{"compound": "TiO2", "space_group": "C2221", "method": "GGA-PBE", "mean clamped-ion dielectric constant": 3.208, "orientationally averaged refractive index in the long-wavelength limit": 1.791, "experimental value": "TiO2 (anatase, I41/amd): refractive index = 2.52 (mean index); TiO2 (rutile, P42/mnm): electronic permittivity = 7"}
{"compound": "CdTe", "system": "uniaxial strain ∥ [111]: +1%, transverse dimensions constant", "method": "GW (G0W0@PBE)", "theoretical bandgap energy [eV]": 1.41, "experimental value": "unstrained CdTe (F-43m): band gap = 1.44 eV"}
{"compound": "O6Si2Ti", "space_group": "C222, No. 21", "system": "at 2 GPa", "method": "MACE-MPA-0 (machine-learned potential)", "average volume per atom [A^3/atom]": 15.6}
{"compound": "CoO2Zn", "space_group": "Cm, No. 8", "method": "MACE-MPA-0 (machine-learned potential)", "Debye temperature from elastic constants [K]": 384.1}
{"compound": "Mg4PbSiO8", "space_group": "F-43m", "system": "+1% biaxial strain in the (111) plane", "method": "MACE-MPA-0 (machine-learned potential)", "average volume per atom [A^3/atom]": 11.3}
{"compound": "AgCl2Cu", "space_group": "P3m1, No. 156", "method": "RPBE", "remark": "without LO-TO splitting", "highest Γ-point phonon frequency [cm-1]": 208}
{"compound": "Ge2HfNbO8", "space_group": "C222, No. 21", "method": "MACE-MPA-0 (machine-learned potential)", "Hill-averaged shear modulus G_H [GPa]": 44.47, "VRH-averaged elastic modulus E [GPa]": 120.2, "ν (Hill average)": 0.351, "aggregate compressional wave velocity V_P [km/s]": 5.731, "S-wave velocity of the polycrystalline material [km/s]": 2.745, "Debye temperature from elastic constants [K]": 393.1}
{"compound": "K3PtO2", "space_group": "P42/mnm", "method": "GGA-PBE", "remark": "doubtful", "DOS near E_F (about ±0.4 eV) [states/eV per atom]": 0.744}